DFT results

Task: estimate the PBEsol result for As2 Ga1 N3 [P3m1].
Answer: mean density of states in a window of roughly ±0.4 eV centred on E$_{F}$ 0.139 states/eV per atom

Task: estimate the r2SCAN+D3(BJ) result for Mo1 S2 Te6 W3 [Pm] (-3.6% uniaxial deformation along [100], cell otherwise fixed).
Answer: mean density of states in a window of roughly ±0.4 eV centred on E$_{F}$ 0.220 states/eV per atom, total energy per atom referenced to zero strain 18.69 meV/atom and uniaxial stress (+ tensile, − compressive) -6.943 GPa

Q: What does rev-vdW-DF2 give for Mo2 S8 Sn1 Zr1 [P2]?
A: The mean density of states in a window of roughly ±0.4 eV centred on E$_{F}$ is 0.533 states/eV per atom.

Task: estimate the PBEsol result for Co5 Ir3 Si8 [Cm].
Answer: mean density of states in a window of roughly ±0.4 eV centred on E$_{F}$ 0.445 states/eV per atom, spin polarization ratio near the Fermi energy -3.64 % and maximum spin magnetic moment on a single atom 0.468 μB

Task: estimate the r2SCAN+rVV10 result for Ca1 Pb1 [I4/mmm] (using the CaIn cell parameters).
Answer: mean density of states in a window of roughly ±0.4 eV centred on E$_{F}$ 0.458 states/eV per atom

Q: What does LDA give for Al1 Co1 [P6$_{3}$/mmc] (magnetic ordering: ferromagnetic)?
A: The mean density of states in a window of roughly ±0.4 eV centred on E$_{F}$ is 0.858 states/eV per atom, the spin polarization ratio near the Fermi energy is -25.02 % and the maximum spin magnetic moment on a single atom is 0.524 μB.

Task: estimate the WC result for Hf3NbO8 [P-4m2] (remark: doubtful).
Answer: mean density of states in a window of roughly ±0.4 eV centred on E$_{F}$ 0.261 states/eV per atom

Q: What does PBE give for Nb1 O8 Ta3 [P4/mmm] (remark: doubtful)?
A: The mean density of states in a window of roughly ±0.4 eV centred on E$_{F}$ is 0.873 states/eV per atom.

Task: estimate the LDA result for Hf3 O8 W1 [P2/m] (using the WRu$_{3}$O$_{8}$ cell parameters).
Answer: mean density of states in a window of roughly ±0.4 eV centred on E$_{F}$ 0.377 states/eV per atom

Task: estimate the PBEsol result for Ga5AlN3Sb3 [R3].
Answer: mean density of states in a window of roughly ±0.4 eV centred on E$_{F}$ 0.363 states/eV per atom

Task: estimate the rev-vdW-DF2 result for Mo1 Nb1 S8 W2 [P3m1] (remark: doubtful).
Answer: mean density of states in a window of roughly ±0.4 eV centred on E$_{F}$ 0.188 states/eV per atom

Task: estimate the PBE result for Ni1 Te4 V1 [P2$_{1}$/m] (-2.4% [010] uniaxial strain).
Answer: mean density of states in a window of roughly ±0.4 eV centred on E$_{F}$ 0.548 states/eV per atom

Q: What does PBE give for Fe6 Ge6 Sc1 [P6/mmm] (collinear AFM, moments changing sign from one (0001) plane to the next)?
A: The mean density of states in a window of roughly ±0.4 eV centred on E$_{F}$ is 0.747 states/eV per atom, the maximum spin magnetic moment on a single atom is 1.836 μB and the relative energy vs. the run started from ferromagnetic order is -22.34 meV per Fe atom.
Experimentally, Fe6 Ge6 Sc1 (P6/mmm) has an ordered moment of 1.52 μB (for Fe, 2 K, powder neutron diffraction).

Task: estimate the LDA result for N6 Nb5 Ti1 [Cmmm].
Answer: mean density of states in a window of roughly ±0.4 eV centred on E$_{F}$ 0.478 states/eV per atom

Task: estimate the PBE result for Hf1 N3 Ti1 V1 [P$\bar{3}$m1] (P$\bar{3}$m1 chemical order, 0% hetero-pairs).
Answer: mean density of states in a window of roughly ±0.4 eV centred on E$_{F}$ 0.508 states/eV per atom

Q: What does LDA give for CuAl2O4 [Fd-3m] (on the lattice of CuGa2O4)?
A: The mean density of states in a window of roughly ±0.4 eV centred on E$_{F}$ is 0.542 states/eV per atom, the spin polarization ratio near the Fermi energy is -58.12 % and the maximum spin magnetic moment on a single atom is 0.613 μB.

Task: estimate the WC result for B4 Mo1 W1 [P$\bar{3}$m1] (biaxially strained by +2.4% in the (0001) plane).
Answer: mean density of states in a window of roughly ±0.4 eV centred on E$_{F}$ 0.283 states/eV per atom

Task: estimate the PBE result for Cu1 Pb3 Zr5 [P6$_{3}$/mcm] (biaxially strained by +1% in the (10$\bar{1}$0) plane).
Answer: mean density of states in a window of roughly ±0.4 eV centred on E$_{F}$ 0.804 states/eV per atom, total energy per atom referenced to zero strain 2.737 meV/atom and mean biaxial stress (tension positive) 1.940 GPa

Task: estimate the PBEsol result for HfCrC [Pnma] (on the lattice of HfMoC).
Answer: mean density of states in a window of roughly ±0.4 eV centred on E$_{F}$ 0.743 states/eV per atom

Task: estimate the vdW-DF-cx result for Cu2 Hf1 Zr3 [P2/m].
Answer: mean density of states in a window of roughly ±0.4 eV centred on E$_{F}$ 0.659 states/eV per atom

Task: estimate the LAK result for Mo1 N2 Ta1 [P$\bar{6}$].
Answer: mean density of states in a window of roughly ±0.4 eV centred on E$_{F}$ 0.500 states/eV per atom

Q: What does LDA give for CdI2-type FeI$_{2}$ (+2% uniaxial deformation along [11$\bar{2}$0], cell otherwise fixed)?
A: The mean density of states in a window of roughly ±0.4 eV centred on E$_{F}$ is 1.301 states/eV per atom and the maximum spin magnetic moment on a single atom is 3.252 μB.
Experimentally, unstrained FeI2 (P-3m1) has an ordered moment of 3.7 μB (for Fe).

Q: What does PBE give for Ti3V2Ge3 [P63/mcm] (+1.6% uniaxial strain along [0001])?
A: The mean density of states in a window of roughly ±0.4 eV centred on E$_{F}$ is 0.782 states/eV per atom, the total energy per atom referenced to zero strain is 3.524 meV/atom and the uniaxial stress (+ tensile, − compressive) is 4.662 GPa.

Q: What does PBEsol give for Co7 Si6 Ti4 [Im$\bar{3}$m] (using the Ti$_{4}$Co$_{7}$Ge$_{6}$ cell parameters)?
A: The mean density of states in a window of roughly ±0.4 eV centred on E$_{F}$ is 0.504 states/eV per atom.

Q: What does PBE give for C3 Hf1 Ta1 V1 [P$\bar{3}$m1] (+0.8% [0001] uniaxial strain)?
A: The mean density of states in a window of roughly ±0.4 eV centred on E$_{F}$ is 0.350 states/eV per atom, the total energy per atom referenced to zero strain is 0.861 meV/atom and the uniaxial stress (+ tensile, − compressive) is 3.452 GPa.

Task: estimate the PBEsol result for Si8 Ta1 Ti1 Zr2 [P2] ([100]–[010] shear strain: +3.38%).
Answer: mean density of states in a window of roughly ±0.4 eV centred on E$_{F}$ 0.262 states/eV per atom, total energy per atom referenced to zero strain 4.831 meV/atom and shear stress τ 3.040 GPa

Task: estimate the MS2 result for Cr2 Mo1 N4 W1 [P3m1] (biaxially strained by +2.4% in the (0001) plane).
Answer: mean density of states in a window of roughly ±0.4 eV centred on E$_{F}$ 0.644 states/eV per atom

Q: What does PBEsol give for In5GaNAs5 [P3m1]?
A: The mean density of states in a window of roughly ±0.4 eV centred on E$_{F}$ is 0.116 states/eV per atom.

Q: What does r2SCAN+rVV10 give for Mo1 S8 V2 W1 [Pmm2] ((010) biaxial strain, ε$_{∥}$ = +1.5%, ε$_{⊥}$ = 0) (remark: doubtful)?
A: The mean density of states in a window of roughly ±0.4 eV centred on E$_{F}$ is 0.430 states/eV per atom.

Task: estimate the PBE+D3(BJ) result for Hf1 Mo1 Se4 [P$\bar{3}$m1] (biaxially strained by +0.75% in the (0001) plane).
Answer: mean density of states in a window of roughly ±0.4 eV centred on E$_{F}$ 0.187 states/eV per atom, total energy per atom referenced to zero strain 1.285 meV/atom and mean biaxial stress (tension positive) 1.369 GPa

Task: estimate the PBEsol result for Mo2 Re1 S8 Sn1 [P$\bar{6}$m2].
Answer: mean density of states in a window of roughly ±0.4 eV centred on E$_{F}$ 0.281 states/eV per atom, spin polarization ratio near the Fermi energy 7.44 % and maximum spin magnetic moment on a single atom 0.275 μB

Q: What does r2SCAN give for La4PdCuO8 [C2/m]?
A: The mean density of states in a window of roughly ±0.4 eV centred on E$_{F}$ is 0.196 states/eV per atom.